First-principles data

Ca2Pb3Ge3 (space group P-4m2)
functional: PET-MAD-S 1.6 (machine-learned potential)
formation energy: -0.20 eV/atom

D03 triiron aluminide
functional: GGA-PBE
magnetic moment: 1.49 μB/atom
experiment: saturation moment per atom = 1.3 μB

barium fluorohydride (BaHF) (space group F4̄3m, no. 216)
functional: GGA-PBEsol
remark: without LO-TO splitting
highest zone-center phonon: 740 cm-1

C2 Ge1 Si2 (space group R3m, no. 160)
functional: rev-vdW-DF2
lattice constant a: 2.895 Å
lattice constant c: 52.55 Å
density: 3.992 g/cm³
mean distance to the nearest neighbour: 1.960 Å
shortest distance from Si to its first shell of neighbours: 1.835 Å
longest distance from Si to its first shell of neighbours: 2.895 Å

TiReS2Se2, sheet
functional: r2SCAN meta-GGA
remark: doubtful
work function: 5.87 eV

Ga2AlPAs2 (space group Imm2)
functional: HSE06@PBE
calculated smallest direct gap: 1.734 eV

C5 Mo2 Si2 Ti1 (space group R3m, no. 160)
functional: GGA-PBE
formation energy: 0.07 eV/atom

niobium(IV) telluride (NbTe₂), 2D slab
functional: MACE-MPA-0 (machine-learned potential)
mean in-plane Young's modulus of the sheet: 58.23 N/m

rock salt rubidium hydride (space group Fm3̄m, no. 225)
functional: SevenNet-0 (machine-learned potential)
volume: 28.2 Å³/atom
experiment: volume = 27.50 Å³/atom (diffraction)

As1 Br1 Hg1 Zn1 (space group P3m1, no. 156)
functional: SevenNet-l3i5 (machine-learned potential)
shear modulus (Hill average): 7.79 GPa
Young's modulus (Hill average): 20.12 GPa
elastic constant C11: 48.04 GPa
elastic constant C12: 21.04 GPa
elastic constant C13: 7.70 GPa
elastic constant C33: 12.76 GPa

Cs3NbO8 (space group I-42m)
functional: r2SCAN meta-GGA
remark: doubtful: it includes the strain energy of another functional's geometry
formation energy: -1.58 eV/atom

Bi1 O3 Ti1 (space group Pm3̄m, no. 221), at 8 GPa
functional: r2SCAN meta-GGA
density of states within about 0.2 eV of the Fermi level: 0.449 states/eV per atom

Ir1 Mn1 Nb1 Ni1 (space group Pmm2, no. 25), uniaxially strained by +0.5% along [100]
functional: MACE-MPA-0 (machine-learned potential)
energy relative to the unstrained cell: 0.204 meV/atom
uniaxial stress, positive in tension: 0.914 GPa

Al2 Co1 Rh1 (space group C2/m, no. 12)
functional: GGA-PBEsol
remark: not the ground state
magnetic moment: 0.16 μB/atom

Ag2ZnO2 (space group P21/c)
functional: PET-OMat-S (machine-learned potential)
volume: 15.0 Å³/atom

Ge2 Si1 (space group Pmn2₁, no. 31), -4.5% strain along [001], no Poisson relaxation
functional: rev-vdW-DF2
calculated band gap: 0.00 eV

Hf1 O8 Si1 Sn2 (space group R3m, no. 160), keeping the Sn₂GeSiO₈ lattice
functional: r2SCAN meta-GGA
calculated smallest direct gap: 3.815 eV

Bi4 Cr1 Mo1 (space group C2, no. 5)
functional: DFT-LDA
magnetic moment: 0.00 μB/atom

Hf1 O8 Ti3 (space group Cmmm, no. 65)
functional: HSEsol
calculated band gap: 3.41 eV

L10 PdFe (space group P4/mmm)
functional: PET-OMat-S (machine-learned potential)
bulk modulus: 141 GPa

Hf1 O6 Sr2 Zr1 (space group C2/m, no. 12)
functional: GGA-PBE
volume: 14.1 Å³/atom

Hf2 O6 Pb1 Sr1 (space group Pmm2, no. 25)
functional: GGA-PBEsol
formation energy: -3.07 eV/atom

stannous oxide (SnO) (space group Pmn2₁, no. 31)
functional: GGA-PBE
hole mass (harmonic mean over directions): 0.859 m_e

Al1 In1 Se3 (space group P6₃/mmc, no. 194)
functional: GGA-PBE
volume: 25.1 Å³/atom

BST 50/50 (BaSrTi₂O₆) (space group Imm2, no. 44)
functional: PET-OMat-S (machine-learned potential)
volume: 13.0 Å³/atom

aluminium niobate (AlNbO₄) (space group P4̄m2, no. 115), at 10 GPa
functional: vdW-DF
volume: 9.9 Å³/atom

CsCl-type CoFe, uniaxially strained by -1% along [110]
functional: MEAM (force field)
remark: without LO-TO splitting
highest zone-center phonon: 291 cm-1

Ni6 Pd1 Pt1 (space group P4/mmm, no. 123)
functional: EAM (force field)
remark: without LO-TO splitting
highest zone-center phonon: 285 cm-1

B27 titanium monosilicide, (001)-plane biaxial strain: +1.2%
functional: r2SCAN meta-GGA
remark: doubtful
density of states within about 0.2 eV of the Fermi level: 0.276 states/eV per atom

yttrium monoantimonide (YSb) (space group F4̄3m, no. 216)
functional: r2SCAN meta-GGA
volume: 41.8 Å³/atom
experiment: YSb (Fm-3m): volume = 29.28 Å³/atom (diffraction)

MgScGaO4 (space group R3m)
functional: r2SCAN meta-GGA
formation energy: -2.99 eV/atom

Al2 Ga3 In1 P6 (space group P3m1, no. 156)
functional: revPBE+D3(BJ)
calculated band gap: 1.10 eV